Calculated properties

When a (010)-oriented surface of ordered MgSe0.75Te0.25 (Cm) (d_slab = 6.5 Å) is calculated with LDA, the electron affinity is 3.41 eV. When a 2D slab of SbAsI6 (R3) (1-layer-thick film) is calculated with PBE+D3(BJ), the electron affinity is 3.95 eV. We ran PBE0@PBE on the (110) surface of vacancy-ordered double perovskite Cs2PtBr6 (Fm-3m) (11.3 Å film) and found that its electron affinity is 4.45 eV. When a 2D slab of ordered Sb2Se0.5Te2.5 (C2/m) (1-layer-thick film) is calculated with HSEsol, the electron affinity is 4.37 eV. We ran PBE on a (110)-oriented surface of sphalerite (zinc(II) sulfide) (d_slab = 15.2 Å) and found that its electron affinity is 3.64 eV. Experiment gives it an electron affinity of 3.8 eV ((110) face, photoemission ionisation energy minus band gap). We ran r2SCAN on a (110)-oriented surface of ordered PbTe0.5S0.5 (P4/mmm) (d_slab = 6.3 Å) and found that its electron affinity is 3.33 eV. We ran PBEsol on the (11-20) surface of NaInSe2 (R-3m) (5.9 Å film) and found that its electron affinity is 3.73 eV. We ran PBE on a (010)-oriented surface of In2ScYN4 (Cm) (d_slab = 6.6 Å) and found that its electron affinity is 3.74 eV. We ran r2SCAN on a (11-20)-oriented surface of Al4GaP4As (R3m) (d_slab = 3.9 Å) and found that its electron affinity is 3.65 eV. When a sheet of CdCl2 (R-3m) (2 layers) is calculated with PBE+D3, the electron affinity is 4.13 eV. We ran rev-vdW-DF2 on a 2D slab of germanium(II) iodide (R-3m) (2-layer stack) and found that its electron affinity is 3.96 eV. When a (001)-oriented surface of monoclinic hafnium dioxide (d_slab = 10.6 Å) is calculated with PBE, the electron affinity is 2.86 eV. When HfO2 (phase not stated) is measured, the electron affinity is 2.5 eV.